Calculations on a neutral B vacancy in AlB2-type TiB2 (space group P6/mmm) (24-atom cell, B-rich) with DFT (r2SCAN) yield an energy of formation of 3.7 eV. With DFT (LDA), we obtain for orthorhombic GeS (space group Pnma) (remark: doubtful: it includes the strain energy of another functional's geometry) a ΔE_f of -0.4 eV/atom. Experimentally, it has a formation enthalpy of -69 kJ/mol (orthorhombic). With DFT-PBEsol, we obtain for a (010)-oriented surface of monoclinic chromium(II) fluoride (space group P2_1/c, No. 14) (11.6 Å thin film) a magnetic moment per atom of 1.3 μ_B/atom. With HSE06@PBE, we obtain for an isolated sheet of monoclinic ordered W0.5Mo0.5SSe (space group Pm, No. 6) (1L nanosheet) (remark: doubtful) an electron affinity of 3.8 eV. Calculations on a (010)-oriented surface of monoclinic AlGa5As6 (space group Cm, No. 8) (12.2 Å thin film) with PET-OMat-S (machine-learned potential) yield an E_surf of 0.5 J m-2. With DFT-PBEsol, we obtain for P substituting for S (next to 3 Cd and 1 Mg) in MgCd2S2Se (space group Cm) (under -2.4% of biaxial strain in the (11-20) plane (on the ordered crystal's own axes), 1 in 8) an a-axis lattice constant of 7.006 Å, a unit cell dimension b of 4.260 Å, a lattice parameter c of 9.888 Å, an average distance from the impurity site to the 4 nearest atoms of 2.473 Å and an atomic volume change ΔΩ/Ω_0 of 0.252 %. With PW91, we obtain for a neutral Ge vacancy (V_Ge) (next to 6 Co and 3 Ti) in trigonal Ti3Co3Ge2Si (space group P3, No. 143) (27-atom supercell, referenced to the pure elements) (remark: doubtful: it includes the strain energy of another functional's geometry) an energy of formation of 2.1 eV. With optB88-vdW, we obtain for an isolated sheet of rhombohedral InSbTe3 (space group R3m, No. 160) (N = 2 layers) (remark: doubtful) an electron affinity of 4.7 eV. Calculations on the (110) surface of WMoSi4 (space group C2/m) (8.9 Å film) with DFT-PBEsol yield an E_surf of 2.5 J m-2. With PBE+D3(BJ), we obtain for an isolated sheet of monoclinic tantalum diselenide (space group C2/m, No. 12) (1L nanosheet) an electron work function of 4.9 eV. Measurements on TaSe2 (P63/mmc) find a work function of 5.5 eV (film, 4 layers, in-situ ultraviolet photoemission). With DFT-PBEsol, we obtain for a (110)-oriented surface of tetragonal TaVWSi6 (space group I4mm, No. 107) (9.0 Å thin film) a DOS within ~0.2 eV of E_F of 0.726 states/eV per atom. With DFT-PBE, we obtain for a (0001)-oriented surface of trigonal TaGeSi (space group P3_212, No. 153) (13.4 Å thin film) a DOS within ~0.2 eV of E_F of 0.628 states/eV per atom. With DFT-PBE, we obtain for a (001)-oriented surface of orthorhombic TiNiSi (space group Pnma, No. 62) (7.0 Å thin film) a DOS within ~0.2 eV of E_F of 1.038 states/eV per atom. Calculations on a (11-20)-oriented surface of rhombohedral FeNiSi4 (space group R-3m, No. 166) (7.6 Å thin film) with DFT-PBE (remark: doubtful) yield a DOS within ~0.2 eV of E_F of 0.689 states/eV per atom. With r²SCAN+SOC, we obtain for hexagonal SnAl2 (space group P6_222, No. 180) a DOS within ~0.2 eV of E_F of 0.438 states/eV per atom. With DFT-PBEsol, we obtain for a (100)-oriented surface of CaC2-type lutetium dicarbide (space group I4/mmm, No. 139) (5.3 Å thin film) an E_surf of 1.5 J m-2. With AM05, we obtain for a neutral Te vacancy (V_Te) in trigonal PtSeTe (space group P3m1, No. 156) (27-atom supercell, referenced to the pure elements) (remark: doubtful: it includes the strain energy of another functional's geometry) an energy of formation of 2.4 eV. Calculations on a (111)-oriented surface of cubic MgZr3 (space group Pm-3m, No. 221) (10.2 Å thin film) with DFT-PBEsol yield an average distance from each atom to its closest neighbor of 2.999 Å, a slab thickness between the outermost nuclei of 7.923 Å and a smallest interatomic separation of 2.972 Å. Calculations on 2H-molybdenum ditelluride with vdW-DF-cx yield a CBM effective mass of 0.51 mₑ. With DFT (r2SCAN), we obtain for a neutral As vacancy in cubic BAs (space group F-43m) (32-atom cell) a total magnetization of the cell of 1 Bohr magnetons and a largest single-site spin moment (m_max) of 0.116 Bohr magnetons. Calculations on a neutral Cu-on-S antisite (4-fold site) in CuCrS2 (space group R3m) (28-atom cell) with DFT-PBEsol yield an average outward movement of the atoms coordinating the defect site of 0.084 Å and a largest host-atom relaxation distance of 0.180 Å. Calculations on CuPt-ordered GaP0.5As0.5 (space group R3m, No. 160) with DFT (r2SCAN) yield a ΔE_f of -0.5 eV/atom. With DFT (LDA), we obtain for a neutral Se-on-Te antisite in CrSeTe (space group P3m1) (27-atom cell) a DOS within ~0.4 eV of E_F of 0.541 states/eV per atom, an electron spin polarization in an energy window around E_F of 56.56 %, a total magnetization of the cell of 21.18 Bohr magnetons and a largest single-site spin moment (m_max) of 2.933 Bohr magnetons. Calculations on a neutral Pb vacancy (V_Pb) in laurionite-type HPbOBr (32-atom supercell, referenced to the pure elements) with TPSS (remark: doubtful: it includes the strain energy of another functional's geometry) yield an energy of formation of 4.6 eV.